First-principles data

compound & space group & system & method & remark & result & observed \\
\hline
hafnium(IV) nitride & C2/m, no. 12 & -2.25% isotropic strain within the (001) plane & PBEsol & - & computed smallest direct gap 0.800 eV & unstrained Hf3N4 (I-43d): band gap 1.8 eV (at an unstated temperature, by x-ray absorption and emission) \\
Mg2Sn2P3As & C2, no. 5 & +2.25% isotropic strain within the (001) plane & HISS & - & computed smallest direct gap 2.147 eV; energy relative to the unstrained cell 8.481 meV/atom; mean in-plane stress, positive in tension 2.364 GPa & - \\
RaAlInTe4 & I222 & +2.4% uniaxial strain along [100], other dimensions held & HSE06 & - & computed smallest direct gap 2.244 eV; energy relative to the unstrained cell 3.587 meV/atom; uniaxial stress, positive in tension 1.216 GPa & - \\
tellurium dioxide & C2, no. 5 & -1.5% isotropic strain within the (100) plane & HSE06 & - & computed smallest direct gap 4.399 eV & unstrained TeO2 (alpha-TeO2 (paratellurite), P41212): smallest direct gap 3.79 eV (powder, diffuse reflectance spectroscopy) \\
AuLaO2 & R-3m & on the lattice of AgLaO2 & DSH & - & computed smallest direct gap 5.237 eV & - \\
K2NiF4-type dicalcium silicate & - & - & LDA & - & computed smallest direct gap 4.957 eV & - \\
pseudocubic Si3P4 & P-43m & +1.5% biaxial strain in the (110) plane & HSE06 & - & computed smallest direct gap 1.079 eV & - \\
antimony tetroxide & C2/c, no. 15 & cell parameters taken from BiO2 & SCAN+rVV10 & - & computed smallest direct gap 2.003 eV & unstrained SbO2 (Pna21): band gap 3.26 eV (powder, UV-vis absorption at room temperature) \\
Sr4Mg2Sb3As & Cm & - & HSE06 & - & computed smallest direct gap 1.601 eV & - \\
Ga4Te3Se & Pm, no. 6 & - & r2SCAN+D3(BJ) & - & computed smallest direct gap 0.893 eV & - \\
MgPbCdO2ICl & Cm, no. 8 & - & PBEsol & - & computed smallest direct gap 2.877 eV & - \\
In2GaAlP4 & Cm, no. 8 & -2.4% isotropic strain within the (100) plane & PBEsol & - & computed smallest direct gap 1.125 eV & - \\
Ag2AuGaF6 & C2/m, no. 12 & - & PBEsol & doubtful: two programs disagree under PBEsol & computed smallest direct gap 1.349 eV & - \\
CdZnGeSe4 & I-4, no. 82 & - & HSE06 & - & computed smallest direct gap 1.838 eV & - \\
HgCd3Te4 & I-42m, no. 121 & - & HSEsol & - & computed smallest direct gap 0.957 eV & Cd0.75Hg0.25Te (alloy, F-43m): optical gap 1.15 eV (film, electrodeposited as x = 0.72, annealed at 300 C with Hg loss, optical absorption) \\
gallium(III) selenide & I4_1md, no. 109 & -1.2% isotropic strain within the (001) plane & evGW0@r2SCAN & - & computed smallest direct gap 3.339 eV & unstrained Ga2Se3 (α, sphalerite, F-43m): smallest direct gap 2.1 eV \\
magnesium metasilicate & R32, no. 155 & at 2 gigapascals & evGW0@r2SCAN & - & computed smallest direct gap 8.995 eV & MgSiO3 (enstatite, Pbca) at ambient pressure: band gap 8.8 eV (300 K, normal-incidence specular reflectance) \\
Cs2NaScH6 & Fm-3m, no. 225 & - & HSE06 & - & computed smallest direct gap 4.222 eV; hole mass (harmonic mean over directions) 1.645 m_e & - \\
Rb4CsH5 & R-3m, no. 166 & - & r2SCAN50 & - & computed smallest direct gap 6.102 eV & - \\
Hf3SSe5 & P3m1, no. 156 & - & r2SCAN0 & - & computed smallest direct gap 2.989 eV & - \\
CaHOF & R3m & +1.6% biaxial strain in the (0001) plane & HSE06 & - & computed smallest direct gap 6.624 eV; energy relative to the unstrained cell 2.845 meV/atom; mean in-plane stress, positive in tension 1.996 GPa & - \\
Ba3Cd3SbAs2H3 & R3, no. 146 & cell parameters taken from Ba3Mg3SbAs2H3 & PBEsol & - & computed smallest direct gap 1.004 eV & - \\
MgCdI2 & P63/mmc & - & HSE06 & - & computed smallest direct gap 2.175 eV & - \\
BaSrSn2N4 & I-4, no. 82 & - & HSE06 & - & computed smallest direct gap 2.276 eV & - \\